First-principles data

cubic perovskite CsPbBr3 / PET-OMat-S (machine-learned potential) / atomic volume: 43.3 Å³ per atom; vs experiment: volume 40.45 Å³/atom (diffraction)
FeTi2S4 in C2/m / SevenNet-0 (machine-learned potential) / atomic volume: 15.7 Å³ per atom
rock-salt TiN in Fm-3m, No. 225, +1.6% uniaxial strain along [111] / PBEsol / atomic volume: 9.4 Å³ per atom; vs experiment: unstrained TiN (Fm-3m): volume 9.51 Å³/atom (diffraction)
cubic KSrHfBiO6 in F-43m, No. 216, +2.25% biaxial strain in the (001) plane / PET-OMAD-S (machine-learned potential) / atomic volume: 14.6 Å³ per atom
Ni3Pt2Mn in P4/mmm / PBEsol / atomic volume: 12.5 Å³ per atom
orthorhombic Fe14CoNi in Cmmm, No. 65 / EAM (force field) / atomic volume: 11.7 Å³ per atom
trigonal CuAlTe2 in P3m1, No. 156 / PBEsol / atomic volume: 27.1 Å³ per atom
tetragonal Y2O2Te in I4/mmm, No. 139, +2% biaxial strain in the (001) plane / r2SCAN / atomic volume: 19.7 Å³ per atom
rhombohedral Hf2V3N5 in R-3m, No. 166, -0.8% biaxial strain in the (0001) plane / PBEsol / atomic volume: 9.5 Å³ per atom
monoclinic Ga3AlB2N6 in Cm, No. 8, at 5 GPa / PBEsol / atomic volume: 9.1 Å³ per atom
tetragonal Ba2Zr2Pd3O8 in I4/mmm, No. 139 / PBEsol / atomic volume: 14.9 Å³ per atom
bcc Pb / SevenNet-0 (machine-learned potential) / atomic volume: 32.0 Å³ per atom; vs experiment: Pb (Fm-3m): volume 30.32 Å³/atom (diffraction)